Calculations on SrAsH in P21/m (-0.8% biaxial strain in the (010) plane) with r²SCAN yield a calculated energy band gap of 0.88 eV.
With HSE12, we obtain for SrPdP in No. 109 (-1% uniaxial deformation along [100]) a calculated energy band gap of 0.00 eV.
Calculations on Rb2LiAlF6 in No. 164 (biaxial ε_∥ = -2%, (11-20) plane) with DD-PBE0+SOC yield a calculated energy band gap of 13.24 eV.
Calculations on AsGa3N4 in No. 160 (cell parameters taken from InGa3N4) with HSE yield a calculated energy band gap of 0.37 eV.
With HSE, we obtain for GdVO4 in No. 125 (-3% strain along [110], no Poisson relaxation) a calculated energy band gap of 3.74 eV.
With HSE, we obtain for Y3GaN in Pm-3m a calculated energy band gap of 0.00 eV.
With mBEEF, we obtain for RuPt in P4/mmm (on the lattice of CoPt) a calculated energy band gap of 0.00 eV.
With SOGGA11-X, we obtain for HgZnTe2 in No. 115 (biaxial ε_∥ = +1.5%, (001) plane) a calculated energy band gap of 2.48 eV.
Calculations on delafossite CuGaO2 in R-3m (-0.8% uniaxial strain along [0001]) with HISS yield a calculated energy band gap of 3.44 eV. In experiments on unstrained CuGaO2 (R-3m), the band gap is 2.55 eV (powder, optical absorption).
With HSE, we obtain for NbRu3Si2 in No. 123 a calculated energy band gap of 0.00 eV.
With MS-PBEl, we obtain for Cd3PClI2 in No. 6 a calculated energy band gap of 1.60 eV.
With HISS, we obtain for Mg2Ta2IBr7 in No. 8 a calculated energy band gap of 0.00 eV.
Calculations on Ti2Ru3Al in No. 123 (biaxial ε_∥ = +3.6%, (001) plane) with r2SCAN+SOC yield a calculated energy band gap of 0.00 eV.
With LDA, we obtain for cinnabar (HgS) ((11-20)-plane biaxial strain: +1.6%, cell clamped out of plane) a calculated energy band gap of 1.13 eV. In the lab, unstrained HgS (hexagonal, P3121) shows a band gap of 2.0 eV (300 K).
With r²SCAN, we obtain for B1 InSe ((001)-plane biaxial strain: +2.25%, cell clamped out of plane) a calculated energy band gap of 0.00 eV. Measurements on unstrained InSe (phase not stated) find a band gap of 1.3 eV (298 K, direct, bulk).
With GGA-PBEsol, we obtain for Al4P2AsSb in No. 160 (remark: doubtful: the gap is so narrow that the bands may be crossed or inverted) a calculated energy band gap of 0.14 eV.
Calculations on VTaP2 in P-3m1 with PBEsol+DMFT yield a calculated energy band gap of 0.00 eV.
Calculations on IrSb in No. 194 (+3.6% uniaxial deformation along [1-100]) with HSE yield a calculated energy band gap of 0.00 eV.
With DD-r2SCANH, we obtain for Mg2GeO4 in No. 227 (+3.6% uniaxial deformation along [001]) a calculated energy band gap of 6.65 eV. In experiments on Mg2GeO4 (spinel, Fd-3m), the optical gap is 5.1 eV (film, spectroscopic ellipsometry).
With GGA-PBEsol, we obtain for In3AlSbAs3 in Cm a calculated energy band gap of 0.00 eV.
With mBJ, we obtain for MgCu2SnS4 in No. 121 a calculated energy band gap of 0.85 eV. When it is measured, the band gap is 1.6 eV.
With HSE03, we obtain for In2PAs in No. 160 a calculated energy band gap of 0.58 eV.
Calculations on Hf3TiSe5Te3 in P3m1 (at 4 GPa) with PBEsol+DMFT yield a calculated energy band gap of 0.00 eV.
Calculations on SnCdSeTe in No. 31 (cell parameters taken from SnGeSeTe) with HSE yield a calculated energy band gap of 1.16 eV.
Calculations on Zr2SnS2Se4 in No. 156 (+1.2% uniaxial deformation along [11-20]) with HSE06+D3(BJ) yield a calculated energy band gap of 0.81 eV.
Calculations on Cd4SSe2Te in No. 160 (biaxial ε_∥ = +2%, (10-10) plane) with r²SCAN yield a calculated energy band gap of 0.21 eV.
With HSE, we obtain for Ca2NiN2 in No. 139 a calculated energy band gap of 2.46 eV.
With LC-ωPBE+SOC, we obtain for PbTe in No. 194 (biaxial ε_∥ = -1.2%, (11-20) plane) a calculated energy band gap of 3.04 eV. When unstrained PbTe (Fm-3m) is measured, the band gap is 0.29 eV (powder, diffuse reflectance).
With GGA-PBEsol, we obtain for YCuHfS4 in No. 74 a calculated energy band gap of 0.00 eV.
With HSE, we obtain for SnSi3 in P-4m2 a calculated energy band gap of 0.72 eV.
Calculations on Nb4N2SnS in P-6m2 with HSE12+SOC yield a calculated energy band gap of 0.00 eV.
With r²SCAN, we obtain for PbCd2S3 in No. 44 (+4.5% strain along [001], no Poisson relaxation) a calculated energy band gap of 2.13 eV.